Calculated properties

| formula | symmetry | method | result | experimental value |
|---|---|---|---|---|
| HoPt2 | Fd-3m | vdW-DF2 | lattice constant a 7.892 Å | a = 7.591 Å (powder X-ray diffraction) |
| GdK3F6 | P2_1/c | BEEF-vdW | lattice constant a 6.510 Å; lattice constant b 6.767 Å; lattice constant c 11.265 Å; cell angle β 124.31 degrees | a = 6.376, b = 6.592 Å (single crystal, single-crystal X-ray diffraction, on the paper's own axes) |